Bi3Sb2S2 (C2/m) / BEEF-vdW / computed band gap 0.00 eV
MgPb3Se2Te2 (Cmm2) / DFT-HSE06 / computed band gap 1.05 eV
PdSe2 (P63/mmc) / LDA (VWN) / computed band gap 0.00 eV; vs experimental value: PdSe2 (layered pentagonal, Pbca): band gap 0.5 eV (optical transmission and reflection)
Ca2Al2Te5 (P-3m1) / HSE06+D3 / computed band gap 1.12 eV
GaPO4 (I41/a), at 6 GPa / HISS / computed band gap 7.29 eV; vs experimental value: GaPO4 (P3121) at ambient pressure: band gap 7.1 eV
FeCoPd4Ni10 (C2/m), +1% uniaxial strain along [010], other dimensions held / HSE03 / computed band gap 0.00 eV
MnFe2PtPd2 (P4mm), at the lattice parameters of MnFe2PtNi2 / DFT-HSE06 / computed band gap 0.00 eV
La2NiAlO6 (R-3), ferromagnetic / LDA+U / computed band gap 0.00 eV
La4MoSbSe2 (P2/m) / HISS / computed band gap 0.00 eV
PbHg2Te3 (P-3m1) / mBEEF / computed band gap 0.00 eV
Cd4Te3Se (P-43m), -0.8% biaxial strain in the (001) plane / B3LYP / computed band gap 1.66 eV
Mg2Ge5ZnO8 (P4mm), at p = 2 GPa / DFT-HSE06 / computed band gap 1.36 eV
PbCdSn4Se6 (P2/m), at p = 6 GPa / DFT-PBEsol / computed band gap 0.00 eV
Hf4TiAl3 (Fmmm), (001)-plane biaxial strain: +1.5% / PBEsol+DMFT / computed band gap 0.00 eV
CrCo2Ge (P4/mmm), at p = 4 GPa / DFT-PBEsol / computed band gap 0.00 eV
NbW7 (P4/mmm), at p = 12 GPa / DFT-HSE06 / computed band gap 0.00 eV
Y2IrCu3 (R-3m), at the lattice parameters of Y2IrNi3 / DFT (LDA) / computed band gap 0.00 eV
Y6CoBiSb (P-6), (10-10)-plane biaxial strain: +1% / DFT-PBEsol / computed band gap 0.00 eV
Mg2TiO4 (Imma), at p = 12 GPa / DFT-r2SCAN / computed band gap 3.83 eV
Mo3Nb7 (C2/m), at the lattice parameters of Ta3Nb7 / DFT-HSE06 / computed band gap 0.00 eV
ordered Ba3Mo0.5W0.5O6 (R-3), (10-10)-plane biaxial strain: -1% / DFT-HSE06 / computed band gap 4.00 eV
C12H12S4 (P21/c), at p = 4 GPa / DD-RSH-CAM / computed band gap 2.62 eV
V3Co (Pm-3n) / DFT-HSE06 / computed band gap 0.00 eV
CIN (R3m) / DD-RSH-CAM / computed band gap 7.60 eV